DFT results

inverse spinel Cd2SnO4 (Imma) by MACE-MPA-0 (machine-learned potential) -> compression modulus 117 GPa
CaAg2ZrTe4 (Cmm2) by GGA-PBE -> density 6.142 g/cc, ⟨dNN⟩ 2.884 Å, lattice constant a 9.630 Å, b 9.993 Å, c-axis length 4.818 Å, ⟨dNN⟩ (Ca site, 10-fold coordination) 3.332 Å
LuCu4Al8 (I4/mmm) by RPBE -> computed energy gap 0.0 eV
ZnSiAs2 (P4/mmm) by GGA-PBEsol -> density of states N(E) averaged over approximately EF ± 0.2 eV 0.440 states/eV per atom
Pb4SnTe5 (I4/mmm) by GFN1-xTB (tight binding) -> mean atomic volume 29 Å3/atom
HfTi2IrSi4 (Pm) by LAK (remark: doubtful: it includes the strain energy of another functional's geometry) -> formation energy from the elements -0.6 eV/atom
Na3Cl2Br (I4/mmm), (110) biaxial strain, ε = +1% by SevenNet-0 (machine-learned potential) (remark: without LO-TO splitting) -> ω_max(Γ) 170 cm^-1
B2 ZrRu (Pm-3m), at 4 GPa by WC (remark: doubtful) -> avg. Fermi velocity vF 6.406 10⁵ m/s
CdI2-type HfS2, (0001) biaxial strain, ε = -1.5% by PBE+D3(BJ) -> mean atomic volume 21 Å3/atom
TiTa (R-3m) by EAM (force field) -> mean atomic volume 18 Å3/atom
LiTaO3 (C2/c) by GGA-PBE -> computed energy gap 4.2 eV; vs experimental value: LiTaO3 (R3c): band gap 4.5 eV (UV absorption edge)
Ge2BiSb3Te8 (Pm), (001) biaxial strain, ε = -1% by rev-vdW-DF2 -> strain energy 1.417 meV per atom, mean in-plane stress (negative in compression) -0.715 GPa
PbMgSSe (Pm) by HSEsol -> computed energy gap 0.3 eV
MgAl2HfO6 (P4/mmm) by r²SCAN -> density 6.235 g/cc, ⟨dNN⟩ 1.944 Å, lattice constant a 3.589 Å, c-axis length 7.294 Å, ⟨dNN⟩ (Mg site, 12-fold coordination) 2.649 Å
AlCu2InO4 (P2/m) by GGA-PBE -> lowest zone-center optical phonon frequency (negative if imaginary) 58.15 cm^-1
LiMg2Zn (Fm-3m) by rSCAN -> density of states N(E) averaged over approximately EF ± 0.2 eV 0.241 states/eV per atom, avg. Fermi velocity vF 11.42 10⁵ m/s
SnPbSeTe (R3m), uniaxial strain ε = -2.4% along [0001] by HSE -> computed energy gap 0.3 eV
CoNi2Si6 (P-3m1), +1% biaxial strain in (0001), no Poisson relaxation by PET-OMat-S (machine-learned potential) -> strain energy 2.659 meV per atom, mean in-plane stress (negative in compression) 3.140 GPa
Ge3C (P-4m2), -2% uniaxial strain along [100] by GGA-PBE -> c-axis length 5.326 Å, density 5.474 g/cc, ⟨dNN⟩ 2.181 Å, shortest C nearest-neighbour distance 2.100 Å, longest C bond length in the first coordination shell 2.126 Å, ⟨ε⊥⟩ 0.608 %
ordered Cd0.75Mg0.25Te0.5Se0.5 (Pm) by r²SCAN -> computed energy gap 1.0 eV
ordered Hf0.25Zr0.75Si (Pmmm) by PET-OMAD-S (machine-learned potential) -> lowest zone-center optical phonon frequency (negative if imaginary) -59.11 cm^-1
Cs2TiPAs (Immm), constrained to the Cs2ZrPAs lattice by GGA-PBE -> computed energy gap 0.0 eV
ordered BiSbSe0.5Te2.5, nanosheet by GGA-PBE (remark: doubtful) -> E_vac − E_VBM 5.3 eV
Zn2SnGeO6 (R3) by SevenNet-l3i5 (machine-learned potential) -> C44 71.92 GPa
PbSiS4 (I-4), at 1.5 GPa by B3PW91 -> computed energy gap 1.8 eV
ordered In0.5Ga0.5Sb0.75As0.25 (R3m) by PET-OMat-S (machine-learned potential) -> C44 20.21 GPa, ν_VRH 0.270, Vickers hardness HV from an empirical formula 3.460 GPa, vL (polycrystal) 3.695 km/s, shear sound speed (polycrystalline) 2.074 km/s, Debye temperature (elastic) 217.5 K
W2NbC3 (Immm) by LAK -> density of states N(E) averaged over approximately EF ± 0.2 eV 0.424 states/eV per atom
TlGaTe2 (I4/mcm) by MACE-MPA-0 (machine-learned potential) -> mean atomic volume 33 Å3/atom; vs experimental value: volume 30.48 Å³/atom (diffraction)
AgBSi (P63/mmc), at 10 GPa by optB86b-vdW -> density of states N(E) averaged over approximately EF ± 0.2 eV 0.145 states/eV per atom
CsLiH4SO5 (Cm) by GGA-PBE -> mean atomic volume 13 Å3/atom; vs experimental value: volume 12.84 Å³/atom (diffraction)
HfPtSi2 (Pmmm), constrained to the TiPtSi2 lattice by PBE+SOC -> density of states N(E) averaged over approximately EF ± 0.2 eV 0.436 states/eV per atom, avg. Fermi velocity vF 5.647 10⁵ m/s
CuAg3O2 (R-3m) by MACE-MPA-0 (machine-learned potential) -> mean atomic volume 17 Å3/atom